| Formula | Space group | System | Functional | Result | measured |
|---|---|---|---|---|---|
| BaInSnH | P3m1, #156 | - | SCAN | calculated smallest direct gap 0.305 eV | - |
| CsMg4P2As | P4/mmm | - | PET-MAD-S 1.6 (machine-learned potential) | shear modulus (Hill average) 20.99 GPa; Young's modulus (Hill average) 51.26 GPa; elastic constant C11 88.68 GPa; elastic constant C12 14.48 GPa; elastic constant C13 9.44 GPa; elastic constant C33 45.95 GPa | - |
| ZrPtGa | P63/mmc | +0.75% uniaxial strain along [11-20] | r2SCAN meta-GGA | volume 17.2 Å³/atom | - |
| CaF2-type NiSi2 | - | +3% strain along [110], no Poisson relaxation | DFT-LDA | calculated band gap 0.00 eV | - |
| ordered AlAs0.4P0.6 | R3m, #160 | (0001)-plane biaxial strain: +0.75% | r2SCAN meta-GGA | lowest optical phonon at the zone centre (negative if imaginary) 64.83 cm⁻¹; mean electronic relative permittivity 7.686; long-wavelength refractive index (mean over directions) 2.772; birefringence (extraordinary less ordinary index) -0.013 | - |
| tungstenite (WS2) | P63/mmc, #194 | uniaxially strained by -1.5% along [1-100] | rev-vdW-DF2 | calculated smallest direct gap 1.873 eV | WS2 (P63/mmc): smallest direct gap 1.97 eV (roughly, as the A exciton's energy, at an unstated temperature, by spectroscopic ellipsometry, on exfoliated multilayer flakes) |
| TaTiMoS6 | P3m1, #156 | - | rVV10 | lowest optical phonon at the zone centre (negative if imaginary) 20.71 cm⁻¹ | - |
| ordered CdS0.625Te0.375 | P3m1, #156 | - | GGA-PBEsol | formation energy -0.50 eV/atom | - |
| Al5PAs3Sb | R3m, #160 | - | HISS+SOC | calculated smallest direct gap 1.617 eV | - |
| CuAu-I Ga0.5Al0.5As | - | pressure: 4 GPa | SCAN+rVV10 | volume 21.6 Å³/atom | - |
| β-NaFeO2-type ZnGeN2 | - | - | optB86b-vdW | calculated smallest direct gap 1.921 eV | band gap 3.3 eV (orthorhombic, direct) |
| Li2MnSnSe4 | I-4, #82 | - | SevenNet-l3i5 (machine-learned potential) | volume 26.2 Å³/atom | - |